crystal, space group, case, experimental value, theory, remark, result
alpha-Al2O3, "R-3c, No. 167", "germanium-for-aluminum substitution paired with a magnesium-for-aluminum substitution, charge 0, atom: Mg with 6 O at 1.93 to 2.13 Å, part of the defect", -, HSE06 ΔSCF on r2SCAN geometries, "such values missed their lab check, which had only other elements; the frozen core may make Mg's shifts 10 to 20% too large", ΔEB(Mg 2p) relative to Mg_Al (q = -1) 0.59 eV
cubic IrAl, "Pm-3m, No. 221", -, "formation enthalpy = -185.5 kJ/mol (powder, direct synthesis calorimetry)", PBEsol on r2SCAN geometries, -, ΔHf -0.93 eV/atom